Simulation summary

Calculations on matlockite-type SrClF (space group P4/nmm) with revPBE yield an E$_f$ of -3.13 eV/atom.

With optB88-vdW, we obtain for zinc-blende HgSe (space group F-43m) a bulk modulus B$_0$ of 45 GPa. In the lab, HgSe (F-43m) shows a bulk modulus of 50 GPa.

Calculations on cubic Laves phase Pt$_2$La with r2SCAN yield an energy of cohesion of 6.25 eV/atom.

Calculations on β-Ag2Te (space group P21/c) with HSE06, corrected for spin-orbit coupling yield an E$_f$ of -0.15 eV/atom. In experiments on it, the formation enthalpy is -36 kJ/mol (298.15 K).

Calculations on trigonal Bi$_2$Cs$_3$I$_6$Cl$_3$ (space group P$\bar{3}$m1) with AM05 yield a calculated energy gap of 2.12 eV. In experiments on it, the band gap is 2.07 eV.

Calculations on cubic Bi$_4$Pd$_3$Ce$_3$ (space group I$\bar{4}$3d) with optB88-vdW yield a unit-cell edge length a of 10.060 Å. Experimentally, it has a = 10.052 Å (X-ray diffraction).

With r2SCAN+rVV10, we obtain for orthorhombic MgCaSi (space group Pnma) a longitudinal wave velocity v$_l$ of 7.11 km s⁻¹, a v$_T$ of 4.46 km s⁻¹ and a Debye temp. of 515 K.

Calculations on Ag2Mo2O7 (space group P-1) with PBEsol yield a unit-cell edge length a of 6.043 Å, a b-axis lattice constant of 7.510 Å, a c lattice constant of 7.572 Å, a lattice angle α of 112.09 degrees, a β of 92.03 degrees and an interaxial angle gamma of 113.02 degrees. When it is measured, a = 6.091, b = 7.459, c = 7.667 Å (single crystal, 150 K, single-crystal XRD, on the paper's own axes).

With HSEsol, we obtain for monoclinic GaTlSe$_2$ a unit-cell edge length a of 10.765 Å, a b-axis lattice constant of 10.694 Å, a c lattice constant of 15.615 Å and a β of 99.93 degrees. In experiments on it, a = 10.772, b = 10.771, c = 15.636 Å (monoclinic layered, literature crystal structure, on the paper's own axes).

With optB88-vdW, we obtain for antifluorite Mg$_2$Ge (space group Fm$\bar{3}$m) a calculated energy gap of 0.31 eV. Experimentally, Mg2Ge (Fm-3m) has a band gap of 0.54 eV (antifluorite, 298 K, indirect).

With rev-vdW-DF2, we obtain for NbFeSb (space group F-43m) a longitudinal wave velocity v$_l$ of 5.71 km s⁻¹, a v$_T$ of 3.08 km s⁻¹ and a Debye temp. of 392 K. Experimentally, it has a Debye temperature of 375 K (polycrystal, calorimetric, C/T vs T² fit below 11 K).

With B3LYP, we obtain for orthorhombic Nd$_2$Te$_3$ (space group Pnma) (r2SCAN+rVV10 optimized structure) (remark: 4f levels left out) a calculated energy gap of 0.89 eV. Measurements on Nd2Te3 (phase not stated) find a band gap of 0.8 eV.

With HSEsol, we obtain for orthorhombic ZnEuGeS$_4$ (space group Fddd) a calculated energy gap of 0.93 eV. In the lab, ZnEuGeS4 (orthorhombic, Fdd2) shows a band gap of 2.26 eV (single crystal).

Calculations on cubic PbF$_2$ (space group Fm$\bar{3}$m) with r2SCAN-L yield a unit-cell edge length a of 5.939 Å. Experimentally, it has a = 5.927 Å (β, fluorite type).

With PBE0, we obtain for hexagonal V$_6$BaO$_{11}$ (space group P6$_3$/mmc) an atomic volume of 10.9 Å³ per atom.

With BLYP, we obtain for monoclinic NaH$_3$Se$_2$O$_6$ (space group P2$_1$/c) an atomic volume of 13.9 Å³ per atom.